Computed values

Ge4 S3 Te1 (Pm$\bar{3}$m, No. 221) was studied in RPBE, where its bulk elastic modulus equals 53 GPa.

Within MACE-MPA-0 (machine-learned potential), Mg4 S3 Te1 (Pm, No. 6) is found to have a ΔE$_f$ of -1.27 eV atom⁻¹.

A (110)-oriented surface of Fe1 Ga1 (Pm$\bar{3}$m, No. 221) (8.1 Å film) was studied in r2SCAN, where its work function φ equals 4.58 eV.

A (001)-oriented surface of bromargyrite (AgBr) (8.8 Å film) was studied in LDA, where its calculated electronic band gap equals 0.67 eV. Experiment gives bulk AgBr (Fm-3m) a band gap of 2.5 eV (powder, UV-vis diffuse reflectance).